Simulation summary

| crystal | space group | system | functional | remark | result | lab value |
|---|---|---|---|---|---|---|
| GeSi2C2Sn | Cm | - | DFT (PBEsol) | - | average distance from Ge to its 5 nearest neighbors 2.496 Å | - |
| GeMg2Se3 | P-3m1, No. 164 | (11-20) surface, 3.9 Å film | rev-vdW-DF2 | - | E_vac − E_VBM 5.81 eV | - |
| BiSbSTe2 | R3m, No. 160 | 2D sheet, 1 layer | PBE+D3(BJ) | - | theoretical minimum direct band gap 1.152 eV | - |
| ordered In0.5Al0.5P0.5As0.5 | R3m, No. 160 | - | DFT (PBEsol) | - | volume 24.1 A^3/atom | - |
| gallium arsenide | - | (110) surface, 10.1 Å film | PBEsol+D3(BJ) | - | electron affinity 4.12 eV | electron affinity 4.07 eV (single crystal, (110) face, photoelectric threshold minus gap) |
| ordered LiTa0.5Nb0.5O3 | R3, No. 146 | - | PBE+SOC | - | theoretical E_gap 3.44 eV | - |
| In2GaSb3 | P3m1, No. 156 | neutral Va_Sb defect (next to 4 In), 24-atom cell, from the pure elements | DFT (PBEsol) | doubtful: it includes the strain energy of another functional's geometry | energy of formation 2.37 eV | - |
| CoAuAgGa | P4mm | - | PET-OMat-S (machine-learned potential) | - | ΔHf 0.00 eV per atom | - |
| ordered Sn0.5Si0.5O2 | Cmmm, No. 65 | (010) surface, 6.4 Å film | DFT-LDA | - | E_vac − E_VBM 7.83 eV | - |
| ordered In0.5Ga0.5Te0.25Se0.75 | - | 2D sheet | PET-MAD-S 1.6 (machine-learned potential) | - | mean in-plane stiffness (2D Young's modulus) 55.72 N/m; alloy formation energy referenced to the corresponding InGaSe2 and InGaTe2 sheets -3.553 meV/atom | - |
| NbSeSBr2 | P-1, No. 2 | - | DFT-LDA | doubtful: it includes the strain energy of another functional's geometry | ΔHf -1.13 eV per atom | - |
| α-lithium aluminate | - | (10-10) surface, 8.2 Å film | TPSS | doubtful: it includes the strain energy of another functional's geometry | surface energy per unit area 3.54 J/m² | - |
| Cs2GeI6 | Fm-3m | (111) surface, 6.5 Å film | HSE06+D3(BJ) | - | electron affinity 5.53 eV | - |
| PtPdSi | F-43m, No. 216 | (110) surface, 10.1 Å film | PET-OMat-S (machine-learned potential) | - | surface energy per unit area 1.19 J/m² | - |
| strontium titanate | R3m, No. 160 | In_Ti defect, 1 in 7 | revPBE | doubtful: it includes the strain energy of another functional's geometry | substitution energy E_sub 7.27 eV | - |
| rutile zinc fluoride | P4_2/mnm, No. 136 | (001) surface, 6.3 Å film | HSE06@PBE | - | theoretical E_gap 6.21 eV | bulk ZnF2 (P42/mnm): band gap 7.0 eV |
| Ga2AlP3 | P3m1, No. 156 | (11-20) surface, 3.8 Å film | DFT-LDA | - | average nearest-neighbor distance 2.269 Å; film thickness measured between the outermost atomic centers 2.341 Å; shortest interatomic distance 2.262 Å | - |
| ordered Hf0.5Zr0.5O2 | P2_1, No. 4 | - | DFT (r2SCAN) | - | CBM effective mass 1.45 mₑ | - |
| PdAu | - | film with its surfaces parallel to the (110) planes, about 10 Å thick ({100} on the underlying cubic axes), with Pt for the outermost Au | DFT-LDA | - | electronic density of states near the Fermi level (within about 0.2 eV) 1.480 states/eV per atom | - |
| MnP-type rhodium germanide | - | - | PET-OMat-S (machine-learned potential) | - | ΔHf -0.53 eV per atom | formation enthalpy -113.8 kJ/mol (direct synthesis calorimetry) |
| In3PSb2 | P3m1, No. 156 | Te_Sb defect (site 1 of 2), 1 in 8 | DFT (r2SCAN) | - | substitution energy E_sub 0.01 eV | - |
| Pt3NiSi4 | Pmc2_1, No. 26 | - | revPBE | - | electronic density of states near the Fermi level (within about 0.4 eV) 0.278 states/eV per atom | - |
| FeNi2 | I4/mmm | (001) surface, 10.6 Å film | DFT (PBE) | - | E_vac − EF 4.52 eV | - |
| LiGaVS4 | Imma, No. 74 | - | DFT (PBE) | - | magnetic moment per atom 0.14 μ_B/atom | - |